Calculated properties

At the LDA level, a two-dimensional structure of Ta₃TeSeS₄ (remark: doubtful) shows an electronic density of states near the Fermi level (within about 0.2 eV) of 0.545 states/eV per atom. According to SCAN, Al<sub>5</sub>NiAgRh in P3m1 has an electronic density of states near the Fermi level (within about 0.2 eV) of 0.227 states/eV per atom. At the PBEsol level, PbGe<sub>3</sub>C in Imm2 (keeping the SnGe<sub>3</sub>C lattice) shows an electronic density of states near the Fermi level (within about 0.2 eV) of 0.230 states/eV per atom. At the rev-vdW-DF2 level, MoSnSe<sub>4</sub> in C2/m shows an electronic density of states near the Fermi level (within about 0.2 eV) of 0.648 states/eV per atom. At the r²SCAN+D3(BJ) level, Zr<sub>2</sub>GePTe<sub>2</sub> in P-4m2 shows an electronic density of states near the Fermi level (within about 0.2 eV) of 0.233 states/eV per atom. According to mBEEF, W<sub>4</sub>CrSc in Cm has an electronic density of states near the Fermi level (within about 0.2 eV) of 0.682 states/eV per atom. At the r²SCAN level, In<sub>3</sub>Pt<sub>4</sub>Y<sub>2</sub> in P-3m1 shows an electronic density of states near the Fermi level (within about 0.2 eV) of 0.442 states/eV per atom. According to PBEsol, In<sub>4</sub>CuIrBa<sub>2</sub> in Amm2 has an electronic density of states near the Fermi level (within about 0.2 eV) of 0.529 states/eV per atom. At the r²SCAN+D3(BJ) level, 1T-MoSe<sub>2</sub> shows an electronic density of states near the Fermi level (within about 0.2 eV) of 0.402 states/eV per atom and a Fermi-surface average of v<sub>F</sub> of 3.652 10⁵ m/s. At the LDA (VWN)+SOC level, Mo<sub>3</sub>NbZr<sub>2</sub> in R-3m shows an electronic density of states near the Fermi level (within about 0.2 eV) of 0.698 states/eV per atom. According to TASK, ErNaTe<sub>2</sub> in R-3m has an electronic density of states near the Fermi level (within about 0.2 eV) of 1.218 states/eV per atom, a Fermi-surface average of v<sub>F</sub> of 0.806 10⁵ m/s, a spin polarisation near the Fermi level of -84.91 % and a maximum spin magnetic moment on a single atom of 2.670 μB. At the HSE06 level, Al<sub>3</sub>Ni<sub>3</sub>RuTi in Amm2 (+0.8% uniaxial deformation along [100]) shows an electronic density of states near the Fermi level (within about 0.2 eV) of 0.354 states/eV per atom. According to rSCAN, Rh<sub>8</sub>Nb in I4/mmm has an electronic density of states near the Fermi level (within about 0.2 eV) of 1.069 states/eV per atom. At the revTPSS level, MoPSb in Cmc2<sub>1</sub> (-2.4% (100) biaxial strain) shows an electronic density of states near the Fermi level (within about 0.2 eV) of 0.244 states/eV per atom. According to HSE06, IrGe in Pnma has an electronic density of states near the Fermi level (within about 0.2 eV) of 0.394 states/eV per atom. According to LAK, Nb3B4 in Immm (+1% biaxial strain in the (100) plane) has an electronic density of states near the Fermi level (within about 0.2 eV) of 0.282 states/eV per atom. According to r²SCAN, Cu<sub>6</sub>NiCo in Cmmm has an electronic density of states near the Fermi level (within about 0.2 eV) of 0.482 states/eV per atom, a spin polarisation near the Fermi level of -23.60 % and a maximum spin magnetic moment on a single atom of 1.949 μB. At the SOGGA level, Pd<sub>3</sub>HfSi<sub>4</sub> in Pm shows an electronic density of states near the Fermi level (within about 0.2 eV) of 0.338 states/eV per atom. According to HSE06, Ga<sub>2</sub>Cu<sub>2</sub>YBa in P-3m1 (+2.4% uniaxial deformation along [1-100]) has an electronic density of states near the Fermi level (within about 0.2 eV) of 0.464 states/eV per atom. At the r²SCAN level, CaMoF6 in R-3m (on the lattice of SrMoF6) shows an electronic density of states near the Fermi level (within about 0.2 eV) of 0.711 states/eV per atom, a spin polarisation near the Fermi level of 100 % and a maximum spin magnetic moment on a single atom of 1.742 μB. At the GAM level, B2 PtTi in Pm-3m shows an electronic density of states near the Fermi level (within about 0.2 eV) of 1.472 states/eV per atom and a Fermi-surface average of v<sub>F</sub> of 3.888 10⁵ m/s. According to BEEF-vdW, HfTaV2C4 in C2/m (remark: doubtful: the average over energy may be far from the value at the Fermi level itself, and can even change the other way) has an electronic density of states near the Fermi level (within about 0.2 eV) of 0.452 states/eV per atom. According to LDA, PbTi<sub>4</sub>C<sub>2</sub>Se in P-6m2 has an electronic density of states near the Fermi level (within about 0.2 eV) of 0.476 states/eV per atom. According to HSEsol, Al<sub>4</sub>Cu<sub>2</sub>Ni in Cmmm (keeping the IrCu<sub>2</sub>Al<sub>4</sub> lattice) has an electronic density of states near the Fermi level (within about 0.2 eV) of 0.164 states/eV per atom, a Voigt-Reuss-Hill Poisson ratio ν<sub>VRH</sub> of 0.204, a longitudinal sound velocity v<sub>l</sub> (polycrystalline) of 6.573 km s⁻¹, a transverse wave speed c<sub>T</sub> in a polycrystalline solid of 4.007 km s⁻¹ and a Debye characteristic temperature from elastic data of 544.7 K. At the r²SCAN+SOC level, CaIrGaSn in Cmc21 (at 1 GPa) shows an electronic density of states near the Fermi level (within about 0.2 eV) of 0.441 states/eV per atom. According to LDA, La2Ir4GaSi3 in P-4m2 has an electronic density of states near the Fermi level (within about 0.2 eV) of 0.600 states/eV per atom. At the PBEsol level, PtMn<sub>3</sub> in Pm-3m (↑↑↓) shows an electronic density of states near the Fermi level (within about 0.2 eV) of 0.635 states/eV per atom, a Fermi-surface average of v<sub>F</sub> of 3.765 10⁵ m/s, a spin polarisation near the Fermi level of -16.28 %, a maximum spin magnetic moment on a single atom of 2.673 μB and an energy relative to the solution from a ferromagnetic initial guess of -187.4 meV per Mn atom. When PtMn3 (Pm-3m) is measured, the ordered moment is 3 μB (for Mn, give or take 0.3, at 77 K, by neutron diffraction, on a powder). At the LAK level, Nb<sub>3</sub>HfSi<sub>2</sub>Ge<sub>2</sub> in Pm shows an electronic density of states near the Fermi level (within about 0.2 eV) of 0.504 states/eV per atom. At the PBEsol level, Ba2Cd4InSi3 in P-4m2 shows an electronic density of states near the Fermi level (within about 0.2 eV) of 0.296 states/eV per atom. At the PBEsol level, Zn<sub>3</sub>Cu<sub>2</sub>PdHf<sub>3</sub> in P-62m (remark: doubtful) shows an electronic density of states near the Fermi level (within about 0.2 eV) of 0.691 states/eV per atom. According to r²SCAN+rVV10, Nb6WSi in Pm-3 (on the lattice of V6WSi) has an electronic density of states near the Fermi level (within about 0.2 eV) of 0.506 states/eV per atom. At the r²SCAN-L level, GaSc in Pnma shows an electronic density of states near the Fermi level (within about 0.2 eV) of 0.768 states/eV per atom.